First-principles data

In the lab, C6H6 (P21/c) shows a volume of 8.31 Å³/atom (120 K, diffraction). Within HSE06+D3, monoclinic benzene (C6H6) [P21/c] is found to have a cell volume per atom of 9.5 Å^3/atom.
Within DFT-PBEsol, orthorhombic NiGe$_{3}$S$_{4}$ [Pmmm, No. 47] is found to have a cell volume per atom of 16.9 Å^3/atom.